## CoPtNi (11-20) surface [P3m1], 3.9 Å thick layer
PBEsol results
DOS near EF (about ±0.2 eV): 1.409 states/eV per atom
spin polarization ratio near the Fermi energy: -69.30 %
largest on-site spin moment: 2.004 μB

## NiAs, (10-10) film, about 9 Å thick, with Bi for the outermost As
WC results
DOS near EF (about ±0.2 eV): 0.732 states/eV per atom

## PtPdGe2 (010) surface [Pmc21], 12.5 Å thick layer
PBE results
DOS near EF (about ±0.2 eV): 0.501 states/eV per atom

## beta-molybdenum digermanide
rSCAN results
DOS near EF (about ±0.2 eV): 0.168 states/eV per atom
Fermi velocity averaged over the Fermi surface: 4.156 10⁵ m/s

## LiAu3, (111) film, about 9 Å thick, with Al for the outermost Au
PBEsol results
DOS near EF (about ±0.2 eV): 0.366 states/eV per atom

## CuAu-type NiPt
PBE results
DOS near EF (about ±0.2 eV): 1.439 states/eV per atom
Fermi velocity averaged over the Fermi surface: 3.175 10⁵ m/s
spin polarization ratio near the Fermi energy: -56.94 %
largest on-site spin moment: 0.779 μB
experiment: Ni0.5Pt0.5 (alloy, Fm-3m): ordered moment = 0.28 μB (for Ni, magnetic diffuse neutron scattering)

## VPtSi (110) surface [F-43m], 10.2 Å thick layer
PBEsol results
remark: doubtful
DOS near EF (about ±0.2 eV): 0.785 states/eV per atom
spin polarization ratio near the Fermi energy: 6.41 %
largest on-site spin moment: 1.554 μB

## VFe, (110) film, ca. 10 Å thick, outermost vanadium exchanged for titanium
PBE results
remark: doubtful
DOS near EF (about ±0.2 eV): 0.907 states/eV per atom
spin polarization ratio near the Fermi energy: 20.70 %
largest on-site spin moment: 0.629 μB